First-principles data

We ran PBEsol on Zr2TiAu in P4/mmm (-1.6% biaxial strain in the (100) plane) and found that its calculated VBM–CBM gap is 0.00 eV. We ran r2SCAN0 on NaLiHg2I6 in No. 8 and found that its calculated VBM–CBM gap is 3.25 eV. We ran HSE06 on Na2PbI4 in No. 65 (-1.2% biaxial strain parallel to (001)) and found that its calculated VBM–CBM gap is 3.50 eV. When Sr2N2F in No. 15 is calculated with HSE06, the calculated VBM–CBM gap is 0.00 eV. We ran PBEsol on CaGa2S2Te2 in C2 and found that its calculated VBM–CBM gap is 1.98 eV. When LiScNiSi in No. 216 is calculated with rev-vdW-DF2, the calculated VBM–CBM gap is 0.69 eV. We ran HSE06 on Fe3Ge in Fm-3m (+2.4% uniaxial strain along [111]) and found that its calculated VBM–CBM gap is 0.00 eV. When GaNbO4 in No. 82 is calculated with optB88-vdW, the calculated VBM–CBM gap is 4.81 eV. We ran HSE06 on KMg3ZnPAs2 in No. 25 and found that its calculated VBM–CBM gap is 1.72 eV. We ran HSE06 on diamond cubic Sn ([110]–[001] shear strain: +6.75%) and found that its calculated VBM–CBM gap is 0.00 eV. In experiments on unstrained Sn (α, Fd-3m), the band gap is 0.0 eV (0 K). When FeC2N2S2 in No. 12 is calculated with PBEsol+SOC (remark: not the ground state), the calculated VBM–CBM gap is 0.00 eV. When it is measured, the band gap is 3.2 eV (powder, diffuse reflectance). We ran HSE06 on MoIn in No. 11 and found that its calculated VBM–CBM gap is 0.00 eV.